First-principles data

According to SCAN, NiPtFe (P3m1, trigonal) has a N(E) within ~0.2 eV of E_F of 0.768 states/eV per atom, an average Fermi velocity of 4.431 10⁵ m/s, a spin polarization near the Fermi level of -59.81 % and a maximum local spin moment of 3.046 μ_B.
According to SevenNet-l3i5 (machine-learned potential), gamma-TeO2 (P2_12_12_1, orthorhombic) (+2% biaxial strain in the (100) plane, other dimensions held) has an energy difference ΔE with respect to the unstrained lattice of 1.823 meV per atom and a mean in-plane stress σ_∥ (positive = tensile) of 0.810 GPa.
According to r2SCAN, SnPbCa2O6 (I4/m, tetragonal) (at 6 GPa) (remark: doubtful) has an orientationally averaged effective hole mass (harmonic average) of 1.347 m_e.
At the PET-OMAD-S (machine-learned potential) level, AlTa (C2/m, monoclinic) shows a cell volume per atom of 16.5 Å³/atom.
According to PBE, GaInN2 (P-4m2, tetragonal) has a lowest zone-center optical phonon frequency (negative if imaginary) of 143.3 cm-1.
At the PBEsol level, TiHfO4 (Pmmn, orthorhombic) (at 2 GPa) shows a cell parameter a of 3.441 Å, a cell length b of 3.476 Å, a lattice constant c of 10.16 Å, a calculated density of 7.931 g/cm3, a mean nearest-neighbor separation of 1.974 Å and a smallest first-neighbour distance of oxygen of 1.937 Å. Measurements on TiHfO4 (Pbcn) at ambient pressure find a density of 7.21 g/cm³.
At the PBEsol level, Sn (P6_3/mmc, hexagonal) shows a compression modulus of 42 GPa. As measured, Sn (β (body-centered tetragonal), I41/amd) has a bulk modulus of 57 GPa.
At the PBEsol level, sphalerite-type CdTe (+2% biaxial strain in the (111) plane) shows a cell volume per atom of 34.7 Å³/atom. Experimentally, unstrained CdTe (F-43m) has a volume of 34.01 Å³/atom (diffraction).
At the PBEsol level, NbTaLi2O6 (R-3, rhombohedral) (-1% biaxial strain in the (0001) plane) shows a cell volume per atom of 10.4 Å³/atom.
At the LDA level, MoW2NbTe8 (P-6m2, hexagonal) shows a N(E) within ~0.4 eV of E_F of 0.279 states/eV per atom.
According to r2SCAN, Nb4C3N (Pmm2, orthorhombic) has a N(E) within ~0.4 eV of E_F of 0.619 states/eV per atom and a relative energy E_rel (reference: Fmm2 ordering) of -0.613 meV per atom.
According to MACE-MPA-0+D3(BJ) (machine-learned potential), PbSnSr2O6 (Fm-3m, cubic) has a compression modulus of 135 GPa.
According to PBE, HfCu (Pm-3m) has a N(E) within ~0.2 eV of E_F of 1.508 states/eV per atom, an average Fermi velocity of 2.499 10⁵ m/s, a modulus of rigidity (Hill average) of 25.09 GPa, a Hill Young's modulus E_H of 70.70 GPa, an elastic constant C11 of 144.2 GPa and an elastic constant C12 of 121.7 GPa.
According to SevenNet-0 (machine-learned potential), NbTaO5 (Pmn2_1, orthorhombic) (-1.5% biaxial strain in the (001) plane) has an energy difference ΔE with respect to the unstrained lattice of 4.949 meV per atom and a mean in-plane stress σ_∥ (positive = tensile) of -3.782 GPa.
At the vdW-DF-C09 level, Mo3WS8 (Imm2, orthorhombic) (+2% biaxial strain in the (010) plane) shows a CBM effective mass of 0.63 m_e.
According to r2SCAN, NbTiO4 (Cmmm, orthorhombic) has a cell volume per atom of 11.1 Å³/atom.